Simulation summary

FeWCl7 (P1) | rev-vdW-DF2 | volume per atom: 24.2 Å3/atom
Zn3CdSe4 (Cm) | Stillinger-Weber (force field) | volume per atom: 23.9 Å3/atom
HgTa2O6 (P42/mnm), +3% biaxial strain in the (001) plane | r2SCAN | volume per atom: 13.2 Å3/atom
AlKTe2 (I4/mcm) | HSE06 | volume per atom: 32.8 Å3/atom
SrCoPdO6 (P-31m) | CHGNet 0.3.0 (machine-learned potential) | volume per atom: 13.4 Å3/atom
zircon VLuO4, -1.5% biaxial strain in the (001) plane | r2SCAN | volume per atom: 12.6 Å3/atom [measured: unstrained VLuO4 (I41/amd): volume 12.80 Å³/atom (298 K, diffraction)]
Cu2ZnSiSe4 (Pmn21), +2% biaxial strain in the (010) plane | PBEsol | volume per atom: 21.3 Å3/atom
FeIrAs (P-62m) | rSCAN (remark: doubtful) | volume per atom: 14.7 Å3/atom
IrSe2 (R-3m) | LDA | volume per atom: 20.3 Å3/atom [measured: IrSe2 (Pnma): volume 19.35 Å³/atom (diffraction)]
Ga4InPAs4 (R3m) | GFN1-xTB (tight binding) | volume per atom: 23.9 Å3/atom
NiMnSrAs2 (I-4m2) | r2SCAN | volume per atom: 19.8 Å3/atom
TiNBr (R-3m), +1.5% biaxial strain in the (0001) plane | r2SCAN+D3(BJ) | volume per atom: 16.4 Å3/atom [measured: unstrained TiNBr (Pmmn): volume 18.26 Å³/atom (diffraction)]
In3YLa2Te6 (C2/m) | r2SCAN | volume per atom: 36.3 Å3/atom
ZnFe2RuC (P4/mmm) | MACE-MPA-0 (machine-learned potential) | volume per atom: 11.7 Å3/atom
IrCo3TaW (R3m) | r2SCAN | volume per atom: 13.0 Å3/atom
CoRhCaP2 (I-4m2), at 16 GPa | PBEsol | volume per atom: 13.2 Å3/atom
AlCu6Ni (P4/mmm) | EAM (force field) | volume per atom: 12.3 Å3/atom
MgTi2B6 (P6/mmm) | PET-OMat-S (machine-learned potential) | volume per atom: 8.8 Å3/atom
RhNi3Cu4 (I4/mmm), at 15 GPa | SevenNet-0 (machine-learned potential) | volume per atom: 11.0 Å3/atom
VKCl6 (F-43m) | PBEsol | volume per atom: 27.4 Å3/atom
Cu2Rh6Ca3Ba (R3m) | PBEsol | volume per atom: 17.5 Å3/atom
Cu7Si2 (P-3m1), at 12 GPa | MACE-MPA-0 (machine-learned potential) | volume per atom: 11.2 Å3/atom
Cs2KHfOF5 (I4mm) | r2SCAN | volume per atom: 19.8 Å3/atom
cubic perovskite NiLaO3 | HSE06 | volume per atom: 10.9 Å3/atom [measured: NiLaO3 (R-3c): volume 11.25 Å³/atom (diffraction)]
FeTlSe2 (C2/m) | HSE03 (remark: not the ground state; doubtful) | volume per atom: 25.9 Å3/atom [measured: volume 25.75 Å³/atom (diffraction)]
UIrSb (F-43m) | LDA | volume per atom: 22.6 Å3/atom
PdCo3Te8 (C2/m) | PET-OMat-S (machine-learned potential) | volume per atom: 23.8 Å3/atom
monoclinic ZrO2 (P21/c), -4.5% uniaxial strain along [001] | rigid-ion Morse (force field) | volume per atom: 11.4 Å3/atom [measured: unstrained ZrO2 (P21/c): volume 11.72 Å³/atom (diffraction)]
V4Ta3Hf (Cmmm) | MACE-MPA-0 (machine-learned potential) | volume per atom: 16.3 Å3/atom
Fe3Te4 (C2/m) | PET-OMat-S (machine-learned potential) (remark: not the ground state) | volume per atom: 19.9 Å3/atom
monoclinic HfO2 (P21/c), -2.25% biaxial strain in the (001) plane | PBEsol | volume per atom: 11.0 Å3/atom [measured: unstrained HfO2 (P21/c): volume 11.53 Å³/atom (diffraction)]
Sn4Au2PdCo (C2/m), -2.4% biaxial strain in the (100) plane | PBEsol | volume per atom: 19.4 Å3/atom